Calculated properties

- hafnium germanide (Hf3Ge2) [P4/mbm, No. 127], (101) surface, film thickness 6.5 Å: optB88-vdW near-Fermi-level density of states (DOS, window half-width ≈ 0.2 eV) 0.915 states/eV per atom
- Ir5Co4 intermetallic [I4/mmm, No. 139]: PBEsol+DMFT (remark: not the ground state) largest persistent d-electron local moment in the paramagnet 0.544 μ_B, instantaneous d-shell moment (maximum over sites) 1.591 μ_B
- cesium gold telluride (CsAuTe), (001) slab, approx. thickness 14 Å, Rb instead of the outermost Cs: PBEsol electron affinity χ 2.68 eV
- Zn2Sn2PAs3 [C2]: PBEsol calculated electronic gap between occupied and empty levels 0.100 eV
- scheelite-type zirconium germanate: HSE06 calculated VBM–CBM gap 5.83 eV
- lithium calcium cobalt hydride (LiCaCoH6) [F-43m, No. 216]: LDA (remark: doubtful: it includes the strain energy of another functional's geometry) ΔEf -0.61 eV per atom
- Hf2TaS2Se4 [P3m1, No. 156], neutral V(Ta) defect, 36-atom simulation cell: vdW-DF3-opt2 near-Fermi-level density of states (DOS, window half-width ≈ 0.4 eV) 0.225 states/eV per atom
- lithium tin sulfide (LiSnS2) [R-3m, No. 166], (10-10) surface, film thickness 5.4 Å: PBEsol near-Fermi-level density of states (DOS, window half-width ≈ 0.2 eV) 0.107 states/eV per atom
- Hf10Ga6C [P-31m], neutral Ga interstitial, 34-atom cell: r2SCAN+SOC near-Fermi-level density of states (DOS, window half-width ≈ 0.4 eV) 0.628 states/eV per atom
- CrPd2Au6 intermetallic [C2/m, No. 12]: r2SCAN (remark: not the ground state) near-Fermi-level density of states (DOS, window half-width ≈ 0.2 eV) 0.390 states/eV per atom, spin polarization near the Fermi level 24.34 %, highest spin magnetic moment among all atomic sites 3.834 μ_B
- Mo2SSe2Te [P-6m2]: rVV10 elastic stiffness c33 54.77 GPa, elastic stiffness c44 13.92 GPa, polycrystalline Poisson's ratio ν (Hill average) 0.240
- Co2Sn3 intermetallic [P63/mmc, No. 194], (0001) surface, film thickness 6.3 Å: r2SCAN+rVV10 surface energy σ 1.00 J m-2
- strontium gold germanide (SrAu2Ge2) [P4/nmm, No. 129], (110) surface, film thickness 4.4 Å: r2SCAN surface energy σ 0.74 J m-2
- sodium indium bismuth iodide (NaIn2BiI6) [R3, No. 146], neutral V(I) defect (site 1 of 2), 30-atom simulation cell: LDA total spin magnetic moment of the cell 1 μ_B, highest spin magnetic moment among all atomic sites 0.665 μ_B
- Co4Pt5Ni [P4/mmm], (110) surface, 7.5 Å film: HSE06 (remark: doubtful: the cells may be in different spin or electronic states, so their differences needn't come from the stated change) magnetic moment 1.21 μB/atom
- niobium vanadium phosphide (NbVP) [P31m, No. 157], Mo(V) defect, site fraction 1/9: r2SCAN+rVV10 ΔE_sub 0.58 eV
- ordered Ta0.625Nb0.375C [R-3m, No. 166], O(C) defect (site 1 of 4), O doping level: 12.5%: rSCAN near-Fermi-level density of states (DOS, window half-width ≈ 0.4 eV) 0.336 states/eV per atom
- strontium tin oxide (Sr3Sn2O7) [Cmcm, No. 63], P(O) defect (site 2 of 4), site fraction 1/14: PBEsol (remark: doubtful) total spin magnetic moment of the cell 0.498 μ_B, highest spin magnetic moment among all atomic sites 0.157 μ_B
- Co2Ni2Cu intermetallic [P-3m1, No. 164]: LDA magnetic moment 0.83 μB/atom
- A15 V3Au [Pm-3n, No. 223], Rh(V) defect, site fraction 1/24: PBEsol ΔE_sub -0.58 eV
- Mg2InBi intermetallic [Pmmn, No. 59]: r2SCAN ΔEf -0.06 eV per atom
- TaNbW2 [Fm-3m], (110) surface, 4.5 Å film: MS1 near-Fermi-level density of states (DOS, window half-width ≈ 0.2 eV) 1.260 states/eV per atom
- barium strontium oxide (Ba3Sr4O7) [Immm, No. 71], P(O) defect (site 4 of 4), site fraction 1/14: r2SCAN ΔE_sub 5.31 eV
- Nb2Pd intermetallic [Fmmm, No. 69], Ti(Nb) defect, site fraction 1/18: HSE06 ΔE_sub 0.02 eV
- orthorhombic magnesium germanium nitride, Pt(Mg) defect, site fraction 1/8: LDA (remark: doubtful) calculated maximum bandgap in the neighbourhood of the Fermi energy 0.732 eV [experimental value: MgGeN2 (Pna21): band gap = 4.28 eV (film, optical transmittance)]
- V4AlC2P [P-6m2], (11-20) surface, 4.4 Å film: r2SCAN surface energy σ 2.70 J m-2
- NbPtCu3Ni intermetallic [R3m, No. 160]: SevenNet-0 (machine-learned potential) VRH shear modulus G 52.34 GPa, Hill Young's modulus EH 143.4 GPa, frequency of the highest optical mode at Γ in the computed cell 361.6 cm^-1, energy of mixing ΔE_mix (reference states: NbPtCu4 and NbPtNi4, both in space group F-43m) -17.36 meV/atom, polycrystalline Poisson's ratio ν (Hill average) 0.370, longitudinal sound velocity vl (polycrystalline) 4.703 km s⁻¹
- hafnium zirconium niobium sulfide (Hf2ZrNbS8) [Pm, No. 6]: HISS+SOC near-Fermi-level density of states (DOS, window half-width ≈ 0.4 eV) 0.214 states/eV per atom
- PbCl2-type europium(II) chloride, (010) surface, film thickness 6.6 Å: HSE03 highest spin magnetic moment among all atomic sites 6.932 μ_B
- La2C2N4O [C2/c]: r2SCAN unit-cell edge length a 13.54 angstrom, b-axis length 6.261 angstrom, unit-cell parameter c 6.108 angstrom [experimental value: a = 13.53, b = 6.25, c = 6.102 Å (single crystal, single-crystal X-ray diffraction, on the paper's own axes)]
- Y3Cu intermetallic [P4/mmm, No. 123], (110) surface, film thickness 4.9 Å: r2SCAN+SOC near-Fermi-level density of states (DOS, window half-width ≈ 0.2 eV) 1.470 states/eV per atom
- ordered NbSe0.75S1.25 [Cm, No. 8]: r2SCAN+D3(BJ) mass density 5.223 g/cm^3, mean nearest-neighbour (NN) spacing 2.502 angstrom, unit-cell edge length a 11.81 angstrom, b-axis length 6.824 angstrom, unit-cell parameter c 6.064 angstrom, cell angle beta (conventional cell) 90.70 degrees